{"compound": "Zr3Si2GeN8", "space_group": "Cm", "system": "at 10 GPa", "method": "LAK", "CBM effective mass [m_e]": 0.32}
{"compound": "SrAl2ZrO6", "space_group": "P4/mmm, tetragonal", "method": "rigid-ion Morse (force field)", "bulk modulus B [GPa]": 206}
{"compound": "KRb2Ag3O6", "space_group": "C2/m, monoclinic", "system": "ordering with C2/m symmetry, 67% of pairs unlike", "method": "MVS", "theoretical bandgap energy [eV]": 0.95}
{"compound": "Sb2B2P3As", "space_group": "P3m1, trigonal", "method": "HSE06", "theoretical bandgap energy [eV]": 0.00}
{"compound": "Sc2ZrTaN4", "space_group": "P2/m, monoclinic", "system": "+0.75% [001] uniaxial strain", "method": "TASK", "near-Fermi-level density of states (DOS, window half-width ≈ 0.2 eV) [states/eV per atom]": 0.258}
{"compound": "SrTiV2O8", "space_group": "P-3m1, trigonal", "method": "DD-r2SCANH", "theoretical minimum direct band gap [eV]": 4.523}
{"compound": "CoCu", "space_group": "Pm-3m, cubic", "method": "EAM (force field)", "remark": "without LO-TO splitting", "maximum zone-center phonon frequency (no LO-TO splitting) [cm-1]": 260}
{"compound": "Ti4Pd4Cu4Ga2AlIn", "space_group": "I-42m", "method": "PET-OMAD-S (machine-learned potential)", "bulk modulus B [GPa]": 144}
{"compound": "Ti2SnSe6", "space_group": "P-31m, trigonal", "method": "rev-vdW-DF2", "near-Fermi-level density of states (DOS, window half-width ≈ 0.2 eV) [states/eV per atom]": 0.404}
{"compound": "BeFeSi", "space_group": "I4mm, tetragonal", "method": "GGA-PBEsol", "bulk modulus B [GPa]": 213}
{"compound": "Pt6AgAuZn4", "space_group": "I4/mmm, tetragonal", "method": "r²SCAN", "mass per unit volume [g cm⁻³]": 16.18, "⟨dNN⟩ [Å]": 2.667, "cell length a [Å]": 4.034, "lattice parameter c [Å]": 21.90, "mean distance between the Pt site and its first-shell neighbors [Å]": 2.832}
{"compound": "Hf2Zr5C3N4", "space_group": "R3m", "method": "PET-OMat-S (machine-learned potential)", "lowest optical-branch frequency at the BZ center (negative for an imaginary mode) [cm-1]": 67.13}
{"compound": "C14H8S2", "space_group": "P21/c, monoclinic", "system": "pressure: 8 GPa", "method": "optB88-vdW", "hole eff. mass (directional harmonic avg.) [m_e]": 1.293}
{"compound": "Sr3TiFe2O9", "space_group": "P4/mmm", "method": "LDA", "magnetic moment per atom [Bohr magnetons per atom]": 0.45}
{"compound": "Mn2RuAuSb2", "space_group": "P-4m2, tetragonal", "system": "uniaxial [110] strain of +3%, laterally clamped", "method": "GGA-PBEsol", "near-Fermi-level density of states (DOS, window half-width ≈ 0.2 eV) [states/eV per atom]": 0.550, "spin polarization P close to the Fermi level [%]": 43.55, "maximum local spin moment [Bohr magnetons]": 3.651, "E(ε) − E(0) [meV atom⁻¹]": 7.128, "uniaxial normal stress (compression negative) [GPa]": 3.890}
{"compound": "CdAlF5", "space_group": "Immm, orthorhombic", "method": "GGA-PBEsol", "CBM effective mass [m_e]": 0.54}
{"compound": "Zr2FeSi3", "space_group": "P63/mmc, hexagonal", "method": "SOGGA11", "V/N [A^3/atom]": 15.1}
{"compound": "GdSc2ZnN", "space_group": "P4/mmm", "system": "at 7.5 GPa", "method": "PBEsol+SOC", "near-Fermi-level density of states (DOS, window half-width ≈ 0.2 eV) [states/eV per atom]": 0.747, "maximum local spin moment [Bohr magnetons]": 6.818, "magnitude of the largest atomic orbital magnetic moment [Bohr magnetons]": 0.013}
{"compound": "IrTl2SbO8", "space_group": "Cmmm, orthorhombic", "method": "r²SCAN", "magnetic moment per atom [Bohr magnetons per atom]": 0.16}
{"compound": "Ru6CoSi7", "space_group": "P4/mmm, tetragonal", "method": "AM05", "near-Fermi-level density of states (DOS, window half-width ≈ 0.4 eV) [states/eV per atom]": 0.250}
{"compound": "Zn6SSe2Te3", "space_group": "Pmm2", "method": "HSE06", "V/N [A^3/atom]": 25.4}
{"compound": "Fe6GaCd", "space_group": "P4/mmm, tetragonal", "method": "optB86b-vdW", "near-Fermi-level density of states (DOS, window half-width ≈ 0.2 eV) [states/eV per atom]": 0.682, "spin polarization P close to the Fermi level [%]": -55.60, "maximum local spin moment [Bohr magnetons]": 2.536}
{"compound": "Na6ZnSn2", "space_group": "C2/m, monoclinic", "experimental value": "a = 10.077, b = 5.473, c = 9.316 Å (single crystal, 293 K, single-crystal X-ray diffraction, on the paper's own axes)", "method": "r²SCAN", "cell length a [Å]": 9.988, "length of lattice vector b [Å]": 5.442, "lattice parameter c [Å]": 9.306, "mass per unit volume [g cm⁻³]": 2.923, "⟨dNN⟩ [Å]": 2.959, "β angle of the conventional unit cell [degrees]": 98.08}
{"compound": "WMo2O8", "space_group": "P-3m1, trigonal", "system": "(001) in-plane biaxial strain of +2%", "method": "rev-vdW-DF2", "theoretical bandgap energy [eV]": 0.00}
{"compound": "Ta3Os", "space_group": "Pm-3n, cubic", "method": "r²SCAN", "V/N [A^3/atom]": 17.0}
{"compound": "BaLaBiZrO6", "space_group": "R3, rhombohedral", "method": "BLYP", "ΔHf [eV atom⁻¹]": -2.81}
{"compound": "SbGaNAs", "space_group": "Pmm2, orthorhombic", "method": "r²SCAN", "V/N [A^3/atom]": 20.2}
{"compound": "Hf6Ga2Ge", "space_group": "P4/mmm, tetragonal", "method": "r2SCAN-L", "remark": "doubtful: it includes the strain energy of another functional's geometry", "ΔHf [eV atom⁻¹]": 0.14}
{"compound": "ZnSn3O4", "space_group": "P4mm", "method": "N12", "CBM effective mass [m_e]": 0.45}
{"compound": "Pd7Pb", "space_group": "Fm-3m, cubic", "method": "r2SCAN+SOC", "theoretical bandgap energy [eV]": 0.00}
{"compound": "W3Ge4", "space_group": "I4/mmm, tetragonal", "method": "GGA-PBEsol", "V/N [A^3/atom]": 15.0}
{"compound": "ordered MgHf0.5Zr0.5N2", "space_group": "P2/m, monoclinic", "system": "+2% biaxial strain parallel to (001), zero out-of-plane strain", "method": "HSE06", "theoretical minimum direct band gap [eV]": 2.132, "hole eff. mass (directional harmonic avg.) [m_e]": 0.471, "E(ε) − E(0) [meV atom⁻¹]": 13.51, "direction-averaged in-plane stress σip (positive for tension) [GPa]": 9.179}